Computed values

DFT-LDA predicts that AuAg [R3̄m, rhombohedral] has a volume of 16.4 Å³ per atom.

DFT (PBE) gives Ce₃HfO₈ [P4/mmm, tetragonal] (1.5 GPa) a volume of 12.8 Å³ per atom.

r2SCAN meta-GGA predicts that LaRu₂Si₂ [I4/mmm, tetragonal] has a volume of 17.9 Å³ per atom.

DFT (PBEsol) predicts that InGa₂N₂As [P3m1, trigonal] has a volume of 16.2 Å³ per atom.

DFT (PBE) gives Ti₃Co₃SiGe₂ [P6̄2m, hexagonal] (67% unlike-species pairs, P6̄2m ordering) a volume of 13.5 Å³ per atom.

SCAN predicts that fluorite-type PtSn₂ [Fm3̄m, cubic] has a volume of 22.0 Å³ per atom. In experiments on it, the volume is 22.25 Å³/atom (diffraction).

MACE-MPA-0 (machine-learned potential) predicts that Ba2TiSnO6 [P4/mmm] has a volume of 13.8 Å³ per atom.

DFT (PBEsol) gives Sr₂TiPbO₆ [P4/mmm, tetragonal] a volume of 13.4 Å³ per atom.

DFT (PBE) gives Si2CGe [Pm] a volume of 15.2 Å³ per atom.

MACE-MPA-0 (machine-learned potential) gives Ni10Zn3Si3 [Amm2] (+0.75% biaxial strain in the (010) plane) a volume of 11.4 Å³ per atom.

GFN1-xTB (tight binding) gives alpha-Si3N4 [P31c] (-0.8% uniaxial strain along [11-20]) a volume of 11.4 Å³ per atom. When unstrained Si3N4 (P31c) is measured, the volume is 10.49 Å³/atom (diffraction).

MACE-MPA-0+D3(BJ) (machine-learned potential) gives ordered Sn₀.₂₅Si₀.₇₅O₂ [C2/m, monoclinic] a volume of 9.0 Å³ per atom.

DFT-LDA gives hcp Al [P63/mmc] a volume of 16.0 Å³ per atom. As measured, Al (Fm-3m) has a volume of 16.41 Å³/atom (diffraction).

DFT (PBEsol) predicts that ordered W₀.₃₇₅Mo₀.₆₂₅N [P3̄m1, trigonal] (-1% (0001) biaxial strain) has a volume of 9.7 Å³ per atom.

DFT (PBEsol) gives FeCoB₂ [I4̄m2, tetragonal] a volume of 7.7 Å³ per atom.

DFT (PBE) gives Li3Pb [Fm-3m] a volume of 18.8 Å³ per atom. In the lab, it shows a volume of 18.69 Å³/atom (diffraction).

DFT (PBE) gives KFe₆Au₄ [Fddd, orthorhombic] a volume of 17.9 Å³ per atom.

DFT (PBEsol) predicts that L12 Pd₃Au (-1% (110) biaxial strain) has a volume of 15.0 Å³ per atom.

PET-OMat-S (machine-learned potential) gives Y₂AlN₃ [P3̄m1, trigonal] (8 GPa) a volume of 12.1 Å³ per atom.

DFT (PBEsol) predicts that KPdF₃ [Pm3̄m, cubic] has a volume of 15.1 Å³ per atom.

DFT (PBEsol) gives InGa₂N₂Sb [P3m1, trigonal] a volume of 16.7 Å³ per atom.

MACE-MPA-0 (machine-learned potential) predicts that ZrSi₅C₅Sn [P3m1, trigonal] has a volume of 13.2 Å³ per atom.

GFN1-xTB (tight binding) gives ZrTiS4 [P-4m2] (at 16 GPa) (remark: doubtful: the cell isn't fully relaxed) a volume of 16.1 Å³ per atom.

PET-OMat-S (machine-learned potential) predicts that MgSnTa₂O₈ [Amm2, orthorhombic] has a volume of 14.1 Å³ per atom.